Calculated properties

Compound  Symmetry  Case  Theory  Remark  Highest zone-center phonon [cm-1]  observed
SbAuNiSn  P3m1  -  PET-OMat-S (machine-learned potential)  without LO-TO splitting  210  -
WPdBa₂O₆  Fm3̄m  -  MACE-MPA-0 (machine-learned potential)  without LO-TO splitting  754  -
Sn₂Au₃Co₃  R3m  -  PET-OMat-S (machine-learned potential)  without LO-TO splitting  213  -
WCoCuAl  Pmm2  -  EAM (force field)  doubtful: it relaxed to a cell whose proportions differ from the given one's by over 8%; without LO-TO splitting  287  -
CuMgSe₂  P3m1  -  PET-MAD-S 1.6 (machine-learned potential)  without LO-TO splitting  292  -
GaBAsSb  R3m  -  revPBE  without LO-TO splitting  673  -
SnGeO4  Cmmm  +1.5% uniaxial strain along [100], other dimensions held  AM05  without LO-TO splitting  744  -
B2 W₀.₅Mo₀.₅  -  -  MS2  without LO-TO splitting  192  -
Pt₈Ni₅Fe₃  Amm2  -  EAM (force field)  without LO-TO splitting  242  -
ordered TiSi₀.₅Ge₀.₅  P2/m  +3% biaxial strain in (001), no Poisson relaxation  PET-OMAD-S (machine-learned potential)  without LO-TO splitting  320  -
Hg4SSe2Te  Pm  -  Stillinger-Weber (force field)  without LO-TO splitting  325  -
ZnMg₂O₃  P3̄m1  -  GGA-PBE  without LO-TO splitting  598  -
Ni₂PdPt  I4̄m2  -  EAM (force field)  without LO-TO splitting  243  -
tetradymite-type Sb₂SeTe₂  -  +1.6% equibiaxial strain in (0001)  PET-OMAD-S+D3(BJ) (machine-learned potential)  without LO-TO splitting  171  unstrained Sb2SeTe2 (rhombohedral tetradymite-type, R-3m): highest zone-centre phonon 168 cm⁻¹ (300 K, polarised micro-Raman)
Li2Cr3SO8  R-3m  -  PET-OMat-S (machine-learned potential)  without LO-TO splitting  636  -
Mg3Zn4O7  R3m  R3m order with 29% unlike pairs  SevenNet-l3i5 (machine-learned potential)  without LO-TO splitting  595  -
ordered Ga₀.₈Al₀.₂Bi  I4̄  -  PET-MAD-S 1.6 (machine-learned potential)  without LO-TO splitting  270  -
MoGa₂O₆  P4₂/mnm  -  r²SCAN  without LO-TO splitting  842  -
PbMgSe₂  R3m  -  RPBE+U  without LO-TO splitting  241  -
SnPbSeTe  R3m  -  rVV10  without LO-TO splitting  120  -
NbWS3Se  P3m1  -  GFN1-xTB (tight binding)  doubtful: it relaxed to a cell whose proportions differ from the given one's by over 8%; without LO-TO splitting  407  -
ordered Ge₀.₃₇₅Si₀.₆₂₅  Amm2  uniaxial strain ε = -2.4% along [010]  r²SCAN  without LO-TO splitting  490  -
Zn₂Hg₃BeSe₆  Cm  -  PET-MAD-S 1.6+D3(BJ) (machine-learned potential)  without LO-TO splitting  478  -
Al₂GaInN₄  P3m1  uniaxial strain ε = +1% along [0001]  GGA-PBE  without LO-TO splitting  773  -
NbTa₂CN₂  P3m1  -  PET-OMAD-S (machine-learned potential)  without LO-TO splitting  658  -
TaAlPb₂O₆  Fm3̄m  -  GGA-PBEsol  doubtful; without LO-TO splitting  826  -
CuPt-ordered In2PAs  R3m  -1% uniaxial strain along [0001]  LDA  without LO-TO splitting  314  -
monoclinic HfO₂  P2₁/c  -  GGA-PBEsol  without LO-TO splitting  756  highest zone-centre phonon 773 cm⁻¹ (Raman scattering)
Ag3Cu3Sn2  Pm  -  GGA-PBE  without LO-TO splitting  182  -
AlGaNP  R3m  -  PET-MAD-S 1.6 (machine-learned potential)  without LO-TO splitting  653  -
TaHfSr₂O₆  P4/mcc  -  MACE-MPA-0 (machine-learned potential)  without LO-TO splitting  724  -
AlYN₂  R3̄m  using the ScAlN₂ cell parameters  GGA-PBE  without LO-TO splitting  724  -